Simulation summary

We ran LDA+U on Au2 Hg1 Si1 Te4 [I4̄2m, tetragonal] and found that its mean atomic volume is 30 Å3/atom.
We ran HSEsol on LiGaS₂ (lithium gallium disulfide) [I4̄2d, tetragonal] and found that its mean atomic volume is 19 Å3/atom. When LiGaS2 (Pna21) is measured, the volume is 20.01 Å³/atom (diffraction).
We ran SevenNet-l3i5 (machine-learned potential) on CuGeAsSe [R3m] and found that its mean atomic volume is 23 Å3/atom.
We ran DFT (PBEsol) on Be1 Se6 Zn5 [P3m1, trigonal] and found that its mean atomic volume is 21 Å3/atom.
When In4Al2AsPSb4 [C2] (at 3 GPa) is calculated with DFT (PBEsol), the mean atomic volume is 28 Å3/atom.
We ran hybrid DFT (HSE06) on TiAu2 [I4/mmm] (+2.4% uniaxial strain along [100]) and found that its mean atomic volume is 17 Å3/atom. Measurements on unstrained TiAu2 (I4/mmm) find a volume of 16.74 Å³/atom (diffraction).
When Al3 As3 Ga1 Sb1 [P3m1, trigonal] (biaxial ε∥ = -2.4%, (0001) plane) is calculated with B1WC, the mean atomic volume is 23 Å3/atom.
When GaAlP2 [P3m1] (+2% uniaxial strain along [11-20]) is calculated with DFT (r2SCAN), the mean atomic volume is 21 Å3/atom.
When Ag3 Mo2 Ru3 [Amm2, orthorhombic] is calculated with DFT (r2SCAN), the mean atomic volume is 15 Å3/atom.
We ran DFT (PBEsol) on Co1 In4 Ir1 Sr2 [Amm2, orthorhombic] and found that its mean atomic volume is 23 Å3/atom.
When GeS₂ (germanium disulphide) [I4̄2d, tetragonal] (under uniaxial strain of +2.4% in the [110] direction) is calculated with hybrid DFT (HSE06), the mean atomic volume is 25 Å3/atom. Experiment gives unstrained GeS2 (I-42d) a volume of 22.88 Å³/atom (diffraction).
When Ta1 W3 [Immm, orthorhombic] (biaxial ε∥ = +1%, (001) plane) is calculated with PET-OMAD-S (machine-learned potential), the mean atomic volume is 16 Å3/atom.